Computed values

According to PET-OMAD-S (machine-learned potential), NbP in P-6m2, No. 187 has a bulk modulus of 175 GPa. Experimentally, NbP (I41md) has a bulk modulus of 207 GPa (synchrotron XRD in a diamond anvil cell).
According to HSE06@PBE, Sn2GeSiO8 in P2/m, No. 10 (+4.5% biaxial strain in (001), no Poisson relaxation) has a calculated smallest direct gap of 2.031 eV.